DFT results

compound	symmetry	method	V/N [Å^3/atom]	measured
tetragonal zinc cyanamide	I$\bar{4}$2d, no. 122	MACE-MPA-0 (machine-learned potential)	13.6	volume 13.16 Å³/atom (293 K, diffraction)
cubic Hf$_3$NbC$_4$	Pm$\bar{3}$m, no. 221	DFT-PBEsol	11.9	-